Tm2Ni17B3 [R-3m] by PBE → unit cell dimension a 8.557 Å, c 12.23 Å
Ga6SbBi5 [Pmm2], +1.6% uniaxial strain along [100] by r2SCAN → unit cell dimension a 4.539 Å, lattice parameter b 13.44 Å, c 6.241 Å, calculated density 6.913 g/cm³, mean nearest-neighbor separation 2.726 Å, shortest Bi–neighbor distance in the first coordination shell 2.744 Å
bismuth tantalate [No. 119], under an applied pressure of 5 GPa by PBE → unit cell dimension a 3.966 Å, c 11.92 Å, calculated density 8.042 g/cm³, mean nearest-neighbor separation 2.034 Å, average Ta-site bond length (6 nearest neighbors) 1.999 Å; vs expt.: BiTaO4 (phase not stated) at ambient pressure: density = 9.149 g/cm³ (from XRD lattice parameters)
GeS, sheet by PBEsol → unit cell dimension a 3.742 Å, mean nearest-neighbor separation 2.374 Å, thickness d from the bottommost to the topmost atom 2.412 Å
ScGaO3 [No. 155], under an applied pressure of 8 GPa by PBEsol → unit cell dimension a 5.100 Å, c 13.70 Å, calculated density 5.250 g/cm³, mean nearest-neighbor separation 1.970 Å, average Ga-site bond length (6 nearest neighbors) 2.001 Å
Sc4InN5 [No. 166], +0.8% (0001) biaxial strain by PBE → unit cell dimension a 3.256 Å, c 39.13 Å, calculated density 5.055 g/cm³, mean nearest-neighbor separation 2.277 Å, shortest In–neighbor distance in the first coordination shell 2.337 Å, maximum distance from In to its first-shell neighbors 2.337 Å
2H-gallium antimonide by PBE → unit cell dimension a 4.382 Å, c 7.224 Å, calculated density 5.295 g/cm³, mean nearest-neighbor separation 2.689 Å; vs expt.: GaSb (zincblende, F-43m): density = 5.6 g/cm³ (300 K)
Sb4Se3Te3 [No. 2], -1% (001) biaxial strain by r²SCAN+D3(BJ) → unit cell dimension a 4.114 Å, lattice parameter b 7.053 Å, c 10.40 Å, calculated density 6.206 g/cm³, mean nearest-neighbor separation 2.856 Å, shortest Se–neighbor distance in the first coordination shell 2.742 Å
Li2Co3NbO8 [No. 186] by PBE+U → unit cell dimension a 5.759 Å, c 9.411 Å
LuFe2Al10 [No. 63] by PBE → unit cell dimension a 8.913 Å, lattice parameter b 10.09 Å, c 8.935 Å
cubic perovskite BTO, [111] axis strained uniaxially by -1.5% by PBEsol → unit cell dimension a 3.962 Å, calculated density 6.229 g/cm³, mean nearest-neighbor separation 2.142 Å, shortest O–neighbor distance in the first coordination shell 1.981 Å, maximum distance from O to its first-shell neighbors 1.981 Å, mean ε_trans 0.330 %; vs expt.: unstrained BaTiO3 (cubic perovskite, Pm-3m): a = 4 Å (approximate); unstrained BaTiO3 (cubic, Pm-3m): density = 6.02 g/cm³
PbGe [F-43m] by PBEsol → unit cell dimension a 6.309 Å, calculated density 7.402 g/cm³, mean nearest-neighbor separation 2.732 Å, shortest Ge–neighbor distance in the first coordination shell 2.732 Å, maximum distance from Ge to its first-shell neighbors 2.732 Å
Sn4SSeTe2 [P2/m], +1.5% biaxial strain in the (001) plane by PBE → unit cell dimension a 7.638 Å, lattice parameter b 4.428 Å, c 7.464 Å, calculated density 5.889 g/cm³, mean nearest-neighbor separation 3.039 Å, shortest Sn–neighbor distance in the first coordination shell 2.975 Å
NdCoAl4 [No. 51] by PBE → unit cell dimension a 7.685 Å, lattice parameter b 4.030 Å, c 6.881 Å
Sr2TiNbO6 [No. 87], -1.5% (001) biaxial strain by PBEsol → unit cell dimension a 5.495 Å, c 8.023 Å, calculated density 5.647 g/cm³, mean nearest-neighbor separation 2.092 Å, shortest Ti–neighbor distance in the first coordination shell 1.948 Å, maximum distance from Ti to its first-shell neighbors 1.997 Å
α-tin monosulfide [No. 62], +1.2% (100) biaxial strain by rVV10 → unit cell dimension a 11.40 Å, lattice parameter b 4.113 Å, c 4.488 Å, calculated density 4.757 g/cm³, mean nearest-neighbor separation 2.682 Å, shortest Sn–neighbor distance in the first coordination shell 2.682 Å; vs expt.: SnS (orthorhombic, Pnma): a = 4.329 Å (a, setting, XRD, on the paper's own axes); unstrained SnS (orthorhombic, Pnma): density = 5.22 g/cm³ (298 K)
CSi3 [No. 115] by PBEsol → unit cell dimension a 3.411 Å, c 5.002 Å, calculated density 2.747 g/cm³, mean nearest-neighbor separation 2.051 Å, shortest Si–neighbor distance in the first coordination shell 1.977 Å, maximum distance from Si to its first-shell neighbors 2.272 Å
rutile ruthenium(IV) oxide by PBEsol → unit cell dimension a 4.466 Å, c 3.094 Å, calculated density 7.161 g/cm³, mean nearest-neighbor separation 1.933 Å, shortest Ru–neighbor distance in the first coordination shell 1.933 Å, maximum distance from Ru to its first-shell neighbors 1.973 Å; vs expt.: a = 4.52, c = 3.12 Å (C4 (rutile) type), density = 7.05 g/cm³ (tetragonal, 298 K)
PTO [No. 38] by PBE → unit cell dimension a 3.913 Å, lattice parameter b 5.694 Å, c 5.852 Å, calculated density 7.719 g/cm³, mean nearest-neighbor separation 1.986 Å; vs expt.: PbTiO3 (P4mm): density = 7.9 g/cm³ (single crystal)
MgCdZnO3 [No. 156] by PBEsol → unit cell dimension a 3.343 Å, c 16.34 Å, calculated density 5.251 g/cm³, mean nearest-neighbor separation 2.012 Å
HfZr2O6 [C2] by PBE → unit cell dimension a 10.75 Å, lattice parameter b 6.209 Å, c 6.820 Å, calculated density 3.333 g/cm³, mean nearest-neighbor separation 1.960 Å, conventional-cell β 90.03 deg
RbKSn2O3 [R-3m], -1% biaxial strain in the (0001) plane by PBEsol → unit cell dimension a 6.034 Å, c 14.40 Å, calculated density 4.498 g/cm³, mean nearest-neighbor separation 2.316 Å, shortest O–neighbor distance in the first coordination shell 2.046 Å, maximum distance from O to its first-shell neighbors 2.046 Å
TaNb2N3 [No. 8] by PBEsol → unit cell dimension a 7.651 Å, lattice parameter b 2.931 Å, c 5.829 Å, calculated density 10.62 g/cm³, mean nearest-neighbor separation 2.210 Å, conventional-cell β 102.2 deg
ZrTi3O8 [No. 3], [001] axis strained uniaxially by -1.6% by r2SCAN → unit cell dimension a 4.704 Å, lattice parameter b 5.576 Å, c 4.898 Å, calculated density 4.690 g/cm³, mean nearest-neighbor separation 1.886 Å, shortest O–neighbor distance in the first coordination shell 1.858 Å
CrMnAl24 [C2/m] by PBE → unit cell dimension a 10.56 Å, lattice parameter b 7.480 Å, c 10.64 Å, conventional-cell β 90.20 deg
Cu2In2HfSnO8 [No. 44] by r2SCAN → unit cell dimension a 6.138 Å, lattice parameter b 6.395 Å, c 9.159 Å, calculated density 7.222 g/cm³, mean nearest-neighbor separation 2.043 Å
magnesium telluride [No. 186] by PBE → unit cell dimension a 4.605 Å, c 15.01 Å, calculated density 3.660 g/cm³, mean nearest-neighbor separation 2.817 Å, shortest Te–neighbor distance in the first coordination shell 2.815 Å, maximum distance from Te to its first-shell neighbors 2.820 Å; vs expt.: MgTe (phase not stated): density = 3.86 g/cm³
W4S3Se5 [No. 156], -2% (0001) biaxial strain by PBE+D3(BJ) → unit cell dimension a 3.164 Å, c 25.26 Å, calculated density 9.299 g/cm³, mean nearest-neighbor separation 2.471 Å, shortest Se–neighbor distance in the first coordination shell 2.515 Å, maximum distance from Se to its first-shell neighbors 2.522 Å
TbFe4Sb12 [No. 204] by PBE → unit cell dimension a 9.167 Å
TiW3 [No. 10], [001] axis strained uniaxially by -0.75% by LDA → unit cell dimension a 2.735 Å, lattice parameter b 4.407 Å, c 5.114 Å, calculated density 16.41 g/cm³, mean nearest-neighbor separation 2.662 Å, shortest Ti–neighbor distance in the first coordination shell 2.675 Å
gamma-gallium selenide, +1.5% (0001) biaxial strain by PBE+D3(BJ) → unit cell dimension a 3.830 Å, c 23.52 Å, calculated density 4.958 g/cm³, mean nearest-neighbor separation 2.470 Å, shortest Ga–neighbor distance in the first coordination shell 2.447 Å, maximum distance from Ga to its first-shell neighbors 2.493 Å; vs expt.: unstrained GaSe (phase not stated): density = 5.03 g/cm³ (298 K); unstrained GaSe (rhombohedral, 12 atoms per hexagonal cell, R3m): a = 3.75, c = 23.91 Å (Se-rich, 52 to 53.5 at.% Se)
corundum-type Ti2O3 [R-3c] by PBE → unit cell dimension a 5.105 Å, c 14.02 Å, calculated density 4.525 g/cm³, mean nearest-neighbor separation 2.022 Å, shortest O–neighbor distance in the first coordination shell 2.022 Å, maximum distance from O to its first-shell neighbors 2.081 Å; vs expt.: a = 5.149, c = 13.642 Å (corundum, 298 K), density = 4.6 g/cm³ (trigonal)